MgZnO2 (P3m1), +1.6% biaxial strain in the (0001) plane / MACE-MPA-0 (machine-learned potential) / volume 12.4 Å³/atom
Pb3SO6 (Cmcm) / r2SCAN+rVV10 / volume 17.5 Å³/atom; vs expt.: Pb3SO6 (P21/m): volume = 16.23 Å³/atom (diffraction)
MgTi4O8 (R-3m), -1.6% biaxial strain in the (0001) plane / MACE-MPA-0 (machine-learned potential) / volume 11.4 Å³/atom
GdNi (Cmcm), under uniaxial strain of -1.2% in the [001] direction / DFT-PBE / volume 20.6 Å³/atom; vs expt.: unstrained GdNi (Cmcm): volume = 20.66 Å³/atom (diffraction)
zinc silicon nitride (ZnSiN2) (P-6m2) / DFT-PBE / volume 10.3 Å³/atom
Co2Li (P6_3/mmc), spin polarisation off / DFT-PBEsol / volume 11.2 Å³/atom
ordered W0.6Mo0.4 (Fmmm) / DFT-PBEsol / volume 15.6 Å³/atom
Li2NbO6Sb (R-3) / DFT-PBEsol / volume 10.6 Å³/atom
Ba3SnTi2O9 (Amm2) / DFT-PBEsol / volume 13.2 Å³/atom
LaTaTe (P4/nmm), under an applied pressure of 8 GPa / DFT (r2SCAN) / volume 26.6 Å³/atom
Ba2O6RuSn (P4/mmm) / DFT-PBE / volume 14.1 Å³/atom
AlB2-type YB2 (P6/mmm), -2% uniaxial strain along [11-20] / PET-MAD-S 1.6 (machine-learned potential) / volume 12.1 Å³/atom; vs expt.: unstrained YB2 (P6/mmm): volume = 11.98 Å³/atom (diffraction)
TiTa (Cmmm), -1% biaxial strain in the (010) plane / PET-OMAD-S (machine-learned potential) / volume 16.9 Å³/atom
Sb2Se2Te (R3m) / PBE+D3(BJ) / volume 27.8 Å³/atom; vs expt.: volume = 28.79 Å³/atom (diffraction)
fluorite-type barium bromide / PET-MAD-S 1.6 (machine-learned potential) / volume 38.4 Å³/atom; vs expt.: BaBr2 (Pnma): volume = 33.90 Å³/atom (diffraction)
PPb (Fm-3m), under an applied pressure of 4 GPa / DFT-PBEsol / volume 22.2 Å³/atom